Computed values

LaThW2B8 in Amm2 (+1.5% biaxial strain in (001), no Poisson relaxation) was studied in r2SCAN+D3(BJ)-ATM+SOC, where its N(E) within ~0.4 eV of EF equals 0.245 states/eV per atom, its E_strain equals 8.588 meV atom⁻¹ and its half-trace of the in-plane stress tensor (compression negative) equals 7.620 GPa.
Sr3Fe4Pb4 in Immm was studied in DFT (PBE), where its unit-cell edge length a equals 5.011 angstrom, its b equals 7.273 angstrom and its c lattice constant equals 15.49 angstrom.
V4GeSn3 in P2/m was studied in DFT (PBEsol) (remark: doubtful), where its net magnetization equals 0.02 μB per atom.
Within r2SCAN+rVV10, Mo3CrN4 in C2/m is found to have a calculated band gap of 0.00 eV.
Within DFT (PBEsol), Mg3P2 in P-3m1 is found to have a C13 of 33.25 GPa, a C33 of 104.0 GPa, a C44 of 33.21 GPa, a νH of 0.297, a speed of sound (longitudinal, polycrystalline) of 6.700 km/s and a polycrystalline transverse sound velocity of 3.601 km/s.
Lu2Si2O7 in C2/m (-1% biaxial strain parallel to (010)) was studied in MACE-MPA-0 (machine-learned potential), where its E_strain equals 2.065 meV atom⁻¹ and its half-trace of the in-plane stress tensor (compression negative) equals -2.615 GPa.
When Sc2O3 (Ia-3) is measured, the electronic permittivity is 4 (from n squared) and the refractive index is 1.91. Within DFT (PBEsol), A-type Sc2O3 is found to have a lowest Γ-point phonon frequency excluding acoustic modes (imaginary reported as negative) of 186.9 1/cm, a direction-averaged optical dielectric constant of 5.195, a static refractive index n(0) averaged over directions of 2.279 and an extraordinary minus ordinary refractive index of -0.107.
spinel LiV2O4 (+1.5% biaxial strain parallel to (001)) was studied in r2SCAN meta-GGA, where its calculated density equals 4.076 g/cc, its average nearest-neighbor distance equals 1.949 angstrom, its minimum distance from Li to its nearest neighbors equals 1.944 angstrom, its longest Li bond length in the first coordination shell equals 1.944 angstrom and its relative change in the (001) interplanar spacing equals -1.573 %.
Within TPSS, HfTaAlC in P63mc is found to have a N(E) within ~0.4 eV of EF of 0.296 states/eV per atom.
Within PET-OMat-S (machine-learned potential), ZrMo3Fe3Si6 in Cmm2 (remark: not the ground state) is found to have an E_f of -0.33 eV per atom.
Within GFN1-xTB (tight binding), alpha-Ga2O3 in R-3c (+1.5% uniaxial deformation along [1-100]) is found to have an E_strain of 0.729 meV atom⁻¹ and a σ_uniaxial (tensile > 0) of 1.349 GPa.
Within r2SCAN meta-GGA, V2MoRu in Fm-3m is found to have a N(E) within ~0.2 eV of EF of 0.427 states/eV per atom.
Within GFN1-xTB (tight binding), WSSe in P-6m2 (-1% biaxial strain parallel to (0001)) is found to have a volume of 17.6 A^3/atom.
ScInN2 in P4/mmm (on the lattice of ScGaN2) was studied in LAK, where its calculated band gap equals 1.17 eV.
As measured, unstrained AlN (2H, P63mc) has a static permittivity of 8.5. Within DFT (PBE), wurtzite AlN in P63mc (-2.25% strain along the [11-20] axis, no transverse cell relaxation) is found to have a total (electronic + ionic) dielectric constant of 8.5.
BaSrTi2O6 in P4/mmm was studied in PW91, where its E_f equals -3.33 eV per atom.
Within DFT-LDA, ordered In0.5Al0.5P in P3m1 (+3% uniaxial deformation along [1-100]) is found to have a conduction-band effective mass of 0.39 m0.
In2S3 in Cc was studied in PET-OMat-S (machine-learned potential), where its lowest Γ-point phonon frequency excluding acoustic modes (imaginary reported as negative) equals 41.66 1/cm.
Mn2IrPd in P4/mmm was studied in DFT (PBE) (remark: not the ground state), where its net magnetization equals 2.18 μB per atom.
Within DFT (PBE), CdAl2HfO6 in P-3m1 (+3% biaxial strain parallel to (0001)) (remark: without LO-TO splitting) is found to have a highest Γ-point phonon frequency of 916 1/cm.
Experiment gives Si3N4 (P63/m) a volume of 10.39 Å³/atom (200 K, diffraction). Within vdW-DF-cx, gamma-Si3N4 in Fd-3m is found to have a volume of 8.4 A^3/atom.
Sr2SnTiO6 in I4/m was studied in GLLB-SC, where its calculated minimum direct band gap equals 5.341 eV.
Within MACE-MPA-0 (machine-learned potential), InN in P63/mmc is found to have a G_Hill of 45.89 GPa, an E_Hill of 126.2 GPa, a ΔE relative to the WZ phase of 376.6 meV atom⁻¹ and a νH of 0.375.
Pb9Si7 in Cm (lattice fixed to that of Sn9Si7) was studied in LAK, where its N(E) within ~0.4 eV of EF equals 0.424 states/eV per atom.